Mo2SSeTe2 in R3m, #160, -2.4% isotropic strain within the (0001) plane
functional: revPBE0
calculated lowest direct bandgap: 2.394 eV

6H-silicon carbide in P6_3mc, #186, under 7.5 GPa
functional: HSE06 hybrid DFT
calculated lowest direct bandgap: 4.162 eV
expt.: SiC (cubic, F-43m) at ambient pressure: smallest direct gap = 6.0 eV (300 K)

BaGaInS4 in P4/nbm, #125, at the lattice parameters of SrGaInS4
functional: r2SCAN+rVV10
calculated lowest direct bandgap: 3.065 eV

rock-salt barium oxide in Fm-3m, #225
functional: DD-r2SCANH
calculated lowest direct bandgap: 4.171 eV
expt.: smallest direct gap = 3.98 eV (NaCl type, single crystal, 2 K, direct gap at X point)

anatase-type tin dioxide in I4_1/amd, #141
functional: B1WC
calculated lowest direct bandgap: 3.640 eV
expt.: SnO2 (P42/mnm): band gap = 3.6 eV (bulk)

Cd6SSe2Te3 in P3m1, #156
functional: PBEsol+U
remark: doubtful: the gap is so narrow that the bands may be crossed or inverted
calculated lowest direct bandgap: 0.060 eV

In3P2As in C2/m, #12
functional: r2SCAN+D4
calculated lowest direct bandgap: 0.801 eV

CsNa2YCl6 in R3, #146
functional: HSE06 hybrid DFT
calculated lowest direct bandgap: 6.615 eV

AgAlGeO4 in I-4, #82
functional: TASK
calculated lowest direct bandgap: 3.555 eV

Cd2ZnSe3 in Cmc2_1, #36
functional: HSE06 hybrid DFT
calculated lowest direct bandgap: 1.750 eV
expt.: Cd2ZnSe3 (alloy, P63mc): band gap = 1.99 eV (295 K, photoluminescence)

C40 CrSi2 in P6222, at 5 GPa
functional: LC-ωPBE
calculated lowest direct bandgap: 6.165 eV
expt.: CrSi2 (P6222) at ambient pressure: smallest direct gap = 0.67 eV (optical absorption)

ZnGa2Te4 in P-42m, on the lattice of ZnAl2Te4
functional: DD-r2SCANH
calculated lowest direct bandgap: 1.533 eV
expt.: unstrained ZnGa2Te4 (defect chalcopyrite, I-4): band gap = 1.35 eV (298 K)

TaIrSi in F-43m, #216, -1.5% strain applied along the [111] axis
functional: DSH
calculated lowest direct bandgap: 1.855 eV

Zn2GeSiN4 in I-4, #82
functional: HSE06 hybrid DFT
calculated lowest direct bandgap: 4.012 eV

MgZn3S2Se2 in R3m, #160, -1% strain applied along the [0001] axis
functional: HSE06 hybrid DFT
calculated lowest direct bandgap: 2.693 eV

AuInS2 in R-3m, +2% uniaxial strain along [0001], other dimensions held
functional: r2SCAN meta-GGA
calculated lowest direct bandgap: 1.200 eV

Cs2HgGeCl6 in Fm-3m, #225
functional: WC
calculated lowest direct bandgap: 1.701 eV

FrGaTe2 in P6_3/mmc, #194
functional: HSE06 hybrid DFT
calculated lowest direct bandgap: 0.693 eV

Ba2CaGeTe4 in P2/m, #10
functional: ωB97X
calculated lowest direct bandgap: 6.460 eV

Mg2SeI2 in P-3m1, #164, at the lattice parameters of Mg2SeBr2
functional: HSE06+D3(BJ)
calculated lowest direct bandgap: 4.194 eV

CsKNa2Te2 in P4mm, #99, +1.2% isotropic strain within the (110) plane
functional: GGA-PBEsol
calculated lowest direct bandgap: 1.885 eV

GaIn4As3P2 in R3m
functional: HSE06 hybrid DFT
calculated lowest direct bandgap: 0.543 eV

Sc3AlN4 in I4/mmm, #139, -0.5% isotropic strain within the (001) plane
functional: GLLB-SC
calculated lowest direct bandgap: 1.800 eV

InCdF3 in Pm-3m, #221
functional: GW (G0W0@r2SCAN)
calculated lowest direct bandgap: 5.601 eV

yttrium tantalate in P4/nbm, #125
functional: HSE06 hybrid DFT
calculated lowest direct bandgap: 5.998 eV
expt.: YTaO4 (C2/c): band gap = 5.0 eV (transmittance)

YGaN2 in P-4m2, -0.5% uniaxial strain along [100]
functional: CAM-B3LYP
calculated lowest direct bandgap: 5.873 eV

BeAl2Te3Se in P1, +3% uniaxial strain along [100], other dimensions held
functional: HISS
calculated lowest direct bandgap: 2.747 eV

ZnWN2 in P6_3/mmc, #194, -2.25% isotropic strain within the (10-10) plane
functional: MN12-SX
calculated lowest direct bandgap: 2.515 eV

LiAsF6 in C2/m
functional: DD-PBE0+SOC
calculated lowest direct bandgap: 12.60 eV

CsAgC2 in P4/mmm, #123
functional: HSE06 hybrid DFT
calculated lowest direct bandgap: 3.412 eV

MgZn3O4 in Cmmm, #65, -2.4% strain applied along the [100] axis
functional: WC
calculated lowest direct bandgap: 1.432 eV
expt.: MgZn3O4 (alloy, P63mc): band gap = 3.83 eV (film, optical absorption)

BaTiAs2O8 in P-3m1
functional: HSE06 hybrid DFT
calculated lowest direct bandgap: 4.301 eV